Simulation summary

Q: What does r2SCAN+rVV10 give for the (110) surface plane of intermetallic Lu2IrAg [Fm-3m]?
A: The specific surface energy is 1.53 J/m^2.

Task: estimate the r²SCAN result for the (001) surface plane of strontium gallium phosphide (Sr3GaP3) [Cmce].
Answer: valence band maximum below the vacuum level 3.42 eV

Q: What does HSE06 give for PbGe3Se4 [Pm]?
A: The computed Eg (direct) is 1.41 eV and the computed fundamental gap including spin–orbit effects is 0.85 eV.

Task: estimate the r²SCAN result for niobium beryllium boride (Nb3Be2B2) [Immm].
Answer: elongation of the Wulff shape 1.02, flatness of the Wulff construction 1.05, fraction of the Wulff shape covered by the predominant {hkl} family 36 %, average surface energy γ_avg of the Wulff particle 3.216 J/m^2, formation energy at a particle size of 5 nm -0.324 eV per atom and sphericity of the Wulff shape 0.95

Q: What does G0W0@r2SCAN (with r2SCAN's spin-orbit coupling added) give for spinel Y2CdSe4 [Fd-3m]?
A: The computed smallest direct gap from G0W0 with spin-orbit coupling is 1.89 eV and the computed difference between the direct and fundamental band gaps (G0W0+SOC) is 0.00 eV.

Task: estimate the r²SCAN result for calcium silver tin selenide (CaAg2SnSe4) [I-4].
Answer: formation energy per atom -0.72 eV per atom

Q: What does r²SCAN give for ordered Mg0.25Zn0.75S [Pmn2_1]?
A: The atomic volume is 20.3 Å³ per atom.

Task: estimate the r2SCAN+rVV10 result for palladium tin antimonide (Pd3Sn2Sb) [Pnma].
Answer: incompressibility 107 GPa

Task: estimate the r2SCAN+rVV10 result for Cs2KSb2Br9 [P-3m1].
Answer: formation energy per atom -1.30 eV per atom

Task: estimate the r²SCAN result for intermetallic SrLa3Pt8 [R3m].
Answer: magnetic moment 0.00 Bohr magnetons per atom

Q: What does r²SCAN give for the (010) surface plane of titanium zinc oxide (Ti2ZnO) [Cmcm]?
A: The specific surface energy is 1.73 J/m^2.

Task: estimate the r²SCAN result for Ca3Pt2Ga [Fd-3m].
Answer: incompressibility 66 GPa

Task: estimate the r²SCAN result for the (010) surface of Mg8Hg3RhS12 [P1].
Answer: specific surface energy 0.66 J/m^2

Task: estimate the r²SCAN result for Ag2CdZn3Ga2S8 [P1].
Answer: mass per unit volume 4.50 g/cm³, decomposition energy ΔEd (compound minus competing phases) 8 meV/atom and cohesive energy (E_coh) 3.31 eV per atom

Q: What does r²SCAN give for zinc platinum fluoride (ZnPtF6) [R-3]?
A: The atomic volume is 12.3 Å³ per atom.
When it is measured, the volume is 12.37 Å³/atom (diffraction).

Task: estimate the r²SCAN result for tetragonal magnesium hydride.
Answer: computed energy band gap 4.39 eV

Q: What does HSE06 give for hexagonal lanthanum oxysulfide?
A: The computed energy band gap is 4.11 eV.

Task: estimate the PBEsol-1/2 result for Y2MoO6 [C2/c].
Answer: PBEsol-1/2 lowest direct band gap minus fundamental band gap 0.00 eV

Q: What does r²SCAN give for intermetallic Y2Pd5Au5 [C2/m]?
A: The formation energy per atom is -0.61 eV per atom.

Task: estimate the r2SCAN+rVV10 result for Zn2GeSiP4 [I-4].
Answer: atomic volume 19.2 Å³ per atom

Task: estimate the r²SCAN result for technetium iron germanide (Tc2FeGe3) [Cmmm].
Answer: maximum local magnetic moment 2.73 Bohr magnetons, saturation magnetization 0.00 T, absolute spin polarisation at the Fermi level 0.00 % and magnetic energy difference ΔE = E_other − EFM (lowest-energy other order) -36 meV per magnetic atom

Task: estimate the r2SCAN+rVV10 result for manganese hafnium sulfide (MnHf3S8) [R-3m].
Answer: sliding energy barrier 1.92 meV/Å² and sliding barrier ΔE_slide (larger value if there are two inequivalent gaps) 1.92 meV/Å²

Task: estimate the r²SCAN result for Li5NiNb6O18 [P1].
Answer: shear elastic modulus 70 GPa and Young's modulus of elasticity 177 GPa

Task: estimate the r²SCAN result for H in an interstitial position in ruthenium silicide (RuSi2) [Cmce] (remark: may include the filling of a band).
Answer: E_bind (single H interstitial) -1.24 eV